Co2Pd3Fe4 (C2/m) | PET-OMat-S (machine-learned potential) (remark: without LO-TO splitting) | highest zone-center phonon frequency 249 cm-1
K2ZrTaO6 (Fm-3m) | HSE | formation energy -2.56 eV/atom
Te1 Zn1 (P6₃mc), (0001) in-plane biaxial strain of -1% | GGA-PBEsol | volume 27.3 Å³/atom; vs experiment: unstrained Te1 Zn1 (F-43m): volume 28.22 Å³/atom (diffraction)
Hf3 S5 Se1 (Cm) | GGA-PBEsol | hole mass (harmonic mean over directions) 0.298 m_e
alpha-YC₂, +1% uniaxial deformation along [110] | DFT-LDA | density of states within about 0.2 eV of the Fermi level 0.239 states/eV per atom | mean Fermi velocity 9.878 10⁵ m/s | energy relative to the unstrained cell 0.901 meV/atom | uniaxial stress, positive in tension 2.289 GPa
Au1 K3 Na2 O2 Te1 (P4̄m2) | r2SCAN+D3(BJ)-ATM (remark: without LO-TO splitting) | highest zone-center phonon frequency 609 cm-1
Ba1 Ca1 P2 Zn1 (Cmc2₁) | PBEsol+D3 (remark: doubtful: it includes the strain energy of another functional's geometry) | formation energy -1.03 eV/atom
Ba2 Cd1 S3 (Pnma), [100], [001] shear strain component = +5.4% | r²SCAN | calculated band gap 2.55 eV
AuCu (Pm-3m), +1.2% biaxial strain in the (001) plane | CHGNet 0.3.0 (machine-learned potential) | energy relative to the unstrained cell -0.096 meV/atom | mean in-plane stress, positive in tension -0.047 GPa
ordered Ga₀.₅Al₀.₅P₀.₅Sb₀.₅ (P2/m) | AM05 (remark: doubtful: it includes the strain energy of another functional's geometry) | formation energy -0.01 eV/atom
Mn1 Ru1 Ta2 (P4/mmm) | GGA-PBEsol | volume 14.7 Å³/atom
Re1 S3 Se3 V2 (Cm) | GGA-PBEsol | net magnetic moment 0.08 μB/atom
FeCo2Si (P4/mmm) | PBEsol+SOC | net magnetic moment 1.29 μB/atom; vs experiment: FeCo2Si (Fm-3m): saturation moment per atom 1.49 μB (bulk)
Lu1 Mn6 Se8 (Fm3̄m) | GGA-PBEsol (remark: not the ground state) | density 4.489 g/cm³ | mean distance to the nearest neighbour 2.511 Å | lattice constant a 11.89 Å | mean distance from the Mn site to its 4 nearest neighbours 2.482 Å
Ba5 Hf4 Se13 (I4/mmm) | r²SCAN | formation energy -1.92 eV/atom
Ga1 Hf1 Ir2 (Fm3̄m), in the unit cell of HfMnIr₂ | r²SCAN | calculated band gap 0.00 eV